Simulation summary

With DFT-PBEsol, we obtain for magnetite (Fe3O4) (Fd-3m) (at 4 GPa) a cell parameter a of 8.210 angstrom, a density of 5.558 g cm⁻³, an average nearest-neighbor distance ⟨dNN⟩ of 1.892 angstrom, a shortest bond length from Fe to its first coordination sphere of 1.842 angstrom, a largest Fe–ligand distance in the first coordination shell of 2.016 angstrom and a ΔV/V of -2.038 %. When Fe3O4 (magnetite (spinel), Fd-3m) at ambient pressure is measured, a = 8.397 Å. When Fe3O4 (spinel, Fd-3m) at ambient pressure is measured, the density is 5.24 g/cm³ (X-ray density).

With DFT-r2SCAN, we obtain for B6P (R-3m) a cell parameter a of 5.978 angstrom, a unit cell dimension c of 11.83 angstrom, a density of 2.608 g cm⁻³ and an average nearest-neighbor distance ⟨dNN⟩ of 1.765 angstrom. Experiment gives it a = 5.992, c = 11.861 Å (rhombohedral, ceramic, hexagonal setting, powder X-ray diffraction) and a density of 2.597 g/cm³ (boron carbide type, 300 K, X-ray).

With DFT-r2SCAN, we obtain for Ba₃ZrTi₂O₉ (No. 25) ((001) plane strained biaxially by +3.6%) a cell parameter a of 4.224 angstrom, a unit cell dimension b of 12.54 angstrom, a unit cell dimension c of 4.048 angstrom, a density of 5.755 g cm⁻³, an average nearest-neighbor distance ⟨dNN⟩ of 2.150 angstrom and a shortest bond length from Zr to its first coordination sphere of 2.020 angstrom.

With DFT-PBEsol, we obtain for LaEuP2O8 (I-4m2) a cell parameter a of 7.119 angstrom, a unit cell dimension c of 6.215 angstrom, a density of 5.070 g cm⁻³, an average nearest-neighbor distance ⟨dNN⟩ of 1.695 angstrom, a shortest bond length from O to its first coordination sphere of 1.549 angstrom and a largest O–ligand distance in the first coordination shell of 1.553 angstrom.

With DFT-PBEsol, we obtain for InBNP (P3m1) (-2.4% biaxial strain in the (0001) plane) a cell parameter a of 3.259 angstrom, a unit cell dimension c of 5.719 angstrom, a density of 5.384 g cm⁻³, an average nearest-neighbor distance ⟨dNN⟩ of 1.798 angstrom, a shortest bond length from B to its first coordination sphere of 1.531 angstrom and a largest B–ligand distance in the first coordination shell of 1.531 angstrom.

With PBE+D3(BJ), we obtain for Mo₄S₅SeTe₂ (No. 156) a cell parameter a of 3.248 angstrom, a unit cell dimension c of 24.98 angstrom, a density of 6.389 g cm⁻³, an average nearest-neighbor distance ⟨dNN⟩ of 2.468 angstrom, a shortest bond length from Se to its first coordination sphere of 2.528 angstrom and a largest Se–ligand distance in the first coordination shell of 2.528 angstrom.

Calculations on ScZnAlO₄ (No. 160) ((0001) plane strained biaxially by -2.4%) with DFT-PBEsol yield a cell parameter a of 3.137 angstrom, a unit cell dimension c of 25.74 angstrom, a density of 4.572 g cm⁻³, an average nearest-neighbor distance ⟨dNN⟩ of 1.913 angstrom, a shortest bond length from Zn to its first coordination sphere of 1.940 angstrom and a largest Zn–ligand distance in the first coordination shell of 1.954 angstrom.

Calculations on Nd₄NiGa₁₂ (No. 229) with DFT-PBE yield a cell parameter a of 8.761 angstrom.